Computed values

Task: estimate the r2SCAN meta-GGA result for Co3C2 (P-3m1).
Answer: volume 10.0 Å³ per atom

Q: What does r2SCAN meta-GGA give for GdVO4 (gadolinium vanadate) (I41/amd)?
A: The volume is 13.8 Å³ per atom.
Measurements on GdVO4 (I41/amd) find a volume of 13.86 Å³/atom (293 K, diffraction).

Task: estimate the r2SCAN meta-GGA result for HgZn3Se3S (R3m).
Answer: bulk modulus 64 GPa

Task: estimate the r2SCAN+rVV10 result for InHfSbS5 (Cm).
Answer: magnetic moment 0.00 μB per atom

Q: What does DFT-LDA give for the PtSe (0001) surface (R-3m)?
A: The work function is 5.15 eV.

Q: What does r2SCAN+rVV10 give for Ag2Ti(BF4)F7 (P-4)?
A: The formation energy is -2.55 eV per atom.

Task: estimate the r2SCAN+U result for Ba3Ni2O5 (Cmme).
Answer: largest atomic moment 1.50 μB, magnetisation 0.00 T and lead of parallel spins over the best other order -132 meV per magnetic atom

Task: estimate the r2SCAN meta-GGA result for FeB-type thorium monosilicide.
Answer: volume 24.4 Å³ per atom
In experiments on ThSi (Pnma), the volume is 24.08 Å³/atom (diffraction).

Task: estimate the r2SCAN+rVV10 result for CrZrSe3F (C2/m).
Answer: volume 20.4 Å³ per atom

Q: What does r2SCAN meta-GGA give for Zn2HfO4 (Fd-3m)?
A: The density is 7.64 g/cm³, the energy above competing phases is 175 meV/atom and the cohesive energy is 5.34 eV/atom.

Task: estimate the r2SCAN meta-GGA result for HfNbMn2 (I4/mmm).
Answer: largest atomic moment 3.49 μB, magnetisation 0.00 T and size of the spin polarisation at Fermi level 0.00 %

Q: What does r2SCAN+rVV10 give for YNiTiS5 (R3)?
A: The formation energy is -1.39 eV per atom.

Q: What does r2SCAN meta-GGA give for Li3NbO3 (Pnma)?
A: The formation energy is -2.25 eV per atom.

Q: What does HSE06 hybrid DFT give for Zn2TeSe (R3m)?
A: The computed band gap is 1.55 eV.
Measurements on ZnSe0.5Te0.5 (alloy, F-43m) find a band gap of 2.12 eV.

Q: What does r2SCAN meta-GGA give for Y2ZnGeO6 (C2)?
A: The volume is 12.5 Å³ per atom.

Task: estimate the r2SCAN meta-GGA result for Sc2Fe3Co (P63/mmc).
Answer: shear modulus 73 GPa and Young's modulus 183 GPa

Task: estimate the r2SCAN meta-GGA result for Li3CaCuS3 (R3m).
Answer: formation energy -1.50 eV per atom

Q: What does HSE06 hybrid DFT give for LiBaAs (P-6m2)?
A: The computed band gap is 1.22 eV.

Q: What does r2SCAN meta-GGA give for PbFe4TeO9 (Pmc21)?
A: The density is 5.75 g/cm³, the energy above competing phases is 36 meV/atom and the cohesive energy is 4.78 eV/atom.

Task: estimate the r2SCAN meta-GGA result for Ti6IrCu (Pm-3).
Answer: formation energy -0.33 eV per atom

Q: What does r2SCAN meta-GGA give for NbVO5 (Pnma)?
A: The volume is 16.5 Å³ per atom.

Q: What does r2SCAN meta-GGA give for CuBO2 (I-42d)?
A: The magnetic moment is 0.00 μB per atom.

Q: What does r2SCAN meta-GGA give for a (11-20)-oriented surface of Ca2Si (dicalcium silicide) (P-62m) (remark: may be polar)?
A: The surface energy is 0.77 J/m².

Q: What does r2SCAN+U give for Ni2Sc2O5 (Pbam)?
A: The density is 5.17 g/cm³ and the energy above competing phases is 82 meV/atom.

Task: estimate the r2SCAN meta-GGA result for YRhB2O6 (P-1).
Answer: formation energy -2.46 eV per atom

Task: estimate the r2SCAN meta-GGA result for Ca4Ga2SnN6 (C2/m).
Answer: volume 14.0 Å³ per atom

Q: What does r2SCAN meta-GGA give for GaHf3N5 (C2/m)?
A: The formation energy is -1.52 eV per atom.

Task: estimate the r2SCAN meta-GGA result for K2Na2VMo3O12 (P4mm).
Answer: shear modulus 112 GPa and Young's modulus 280 GPa

Q: What does DD-RSH-CAM with spin-orbit coupling give for Ga2O3 (gallium oxide) (C2/m)?
A: The computed band gap is 5.69 eV.
In the lab, Ga2O3 (phase not stated) shows a band gap of 4.6 eV (probably optical gap).

Q: What does PBEsol+DMFT at 600 K with a fixed double counting, paramagnetic give for LuCoC (P4/mmm)?
A: The paramagnet's gap by DMFT is 0.0 eV, the mass enhancement by DMFT is 2.51, the electronic heat capacity coefficient γ by DMFT, per formula unit is 27.3 mJ/(mol K²), the largest instantaneous local moment along one axis by DMFT is 1.55 μB and the paramagnet's largest lasting local moment along one axis by DMFT is 0.70 μB.

Q: What does r2SCAN+U+rVV10 give for LaFeSnO5 (P4/nmm)?
A: The magnetic moment is 0.00 μB per atom.

Q: What does r2SCAN meta-GGA give for Sr3NiPt5 (Imma)?
A: The volume is 19.4 Å³ per atom.